Computed values

PBEsol predicts that c-sodium thioantimonate (remark: without LO-TO splitting) has a highest Γ-point phonon frequency of 370 cm^-1.

PET-OMAD-S (machine-learned potential) gives In2 P2 Pb1 [#63] (remark: without LO-TO splitting) a highest Γ-point phonon frequency of 450 cm^-1.

MACE-MPA-0 (machine-learned potential) gives Co2 Fe5 Pd3 [#123] (remark: without LO-TO splitting) a highest Γ-point phonon frequency of 229 cm^-1.

PET-OMat-S (machine-learned potential) gives In3 N7 Sc3 Y1 [#107] (remark: without LO-TO splitting) a highest Γ-point phonon frequency of 618 cm^-1.

PBEsol gives Cu2 Rh1 Ta1 [#123] (remark: without LO-TO splitting) a highest Γ-point phonon frequency of 217 cm^-1.

Stillinger-Weber (force field) predicts that zinc-blende ZnS [#216] ((001) biaxial strain, ε_∥ = +3%, ε_⊥ = 0) (remark: without LO-TO splitting) has a highest Γ-point phonon frequency of 449 cm^-1. In the lab, unstrained ZnS (F-43m) shows a highest zone-centre phonon of 277.5 cm⁻¹ (16 K, Raman scattering).

MACE-MPA-0 (machine-learned potential) gives Ba1 Ca1 O4 Ru1 [#107] (remark: without LO-TO splitting) a highest Γ-point phonon frequency of 578 cm^-1.

SevenNet-0 (machine-learned potential) predicts that N4 Nb1 Ta1 Ti2 [#25] (remark: without LO-TO splitting) has a highest Γ-point phonon frequency of 602 cm^-1.

RPBE predicts that Mg1 N1 Sb1 Si1 [#156] (uniaxial strain ε = -1% along [0001]) (remark: without LO-TO splitting) has a highest Γ-point phonon frequency of 840 cm^-1.

SevenNet-0 (machine-learned potential) predicts that Co3 Fe1 Ni3 Pd1 [#115] (remark: without LO-TO splitting) has a highest Γ-point phonon frequency of 253 cm^-1.

RPBE predicts that monoclinic KO3Cl [P21/m] (+2.25% shear strain between [100] and [010]) (remark: without LO-TO splitting) has a highest Γ-point phonon frequency of 929 cm^-1. Experimentally, unstrained KO3Cl (P21/m) has a highest zone-centre phonon of 982 cm⁻¹ (Raman).

PBEsol predicts that Al1 In1 P1 Sb1 [#156] (remark: without LO-TO splitting) has a highest Γ-point phonon frequency of 404 cm^-1.

MACE-MPA-0 (machine-learned potential) gives Mg3 O4 Zn1 [#166] (uniaxial strain ε = +1% along [11-20]) (remark: without LO-TO splitting) a highest Γ-point phonon frequency of 575 cm^-1.

GFN1-xTB (tight binding) predicts that WMoSe4 [Pmmn] (+1% uniaxial strain along [010], other dimensions held) (remark: without LO-TO splitting) has a highest Γ-point phonon frequency of 305 cm^-1.

PW91 gives Al2 Ni1 [#139] (under +2.25% shear between [001] and [100]) (remark: without LO-TO splitting) a highest Γ-point phonon frequency of 452 cm^-1.

PET-OMat-S (machine-learned potential) gives C1 Cr2 Mo2 N3 [#156] (remark: without LO-TO splitting) a highest Γ-point phonon frequency of 685 cm^-1.